Calculated properties

Task: estimate the PBE0+D3(BJ) result for LaYTa2O8 [C2].
Answer: calculated bandgap 6.4 eV

Q: What does PBE give for trigonal ScInGaN3 [P3m1, No. 156]?
A: The calculated bandgap is 1.3 eV.

Task: estimate the rSCAN result for GaAl [R-3m] (-2% biaxial strain in the (0001) plane).
Answer: calculated bandgap 0.0 eV

Task: estimate the r²SCAN result for trigonal AlBN2 [P3m1, No. 156] (-3.6% biaxial strain in the (0001) plane, other dimensions held).
Answer: calculated bandgap 4.3 eV

In experiments on C (Fd-3m), the band gap is 5.45 eV (diamond, undoped).
Task: estimate the LDA result for C [Fd-3m].
Answer: calculated bandgap 4.1 eV

Q: What does PBEsol give for Cs2NaCoF6 [Fm-3m]?
A: The calculated bandgap is 0.0 eV.

Q: What does HSEsol give for rhombohedral Zn2SbBr [R3m, No. 160]?
A: The calculated bandgap is 0.0 eV.

Q: What does HSE06 give for orthorhombic ScLuTa2O8 [Imm2, No. 44]?
A: The calculated bandgap is 4.7 eV.

Task: estimate the HSE06@PBE result for a 2D sheet of germanium(II) selenide (+2.25% uniaxial strain along a shortest lattice vector).
Answer: calculated bandgap 1.3 eV

Experimentally, unstrained AgAlO2 (Pna21) has a band gap of 2.95 eV (powder).
Q: What does HSE06@PBE give for beta-silver aluminium oxide (-1.2% biaxial strain in the (010) plane)?
A: The calculated bandgap is 2.3 eV.

In experiments on unstrained SiC (2H, P63mc), the band gap is 3.3 eV (298 K, indirect, approximate).
Q: What does PBE0 give for 2H-SiC [P63mc] (+1.5% biaxial strain in the (0001) plane, other dimensions held)?
A: The calculated bandgap is 4.1 eV.

Q: What does HSE06@PBE give for monoclinic Ag6STeI2 [C2, No. 5]?
A: The calculated bandgap is 1.3 eV.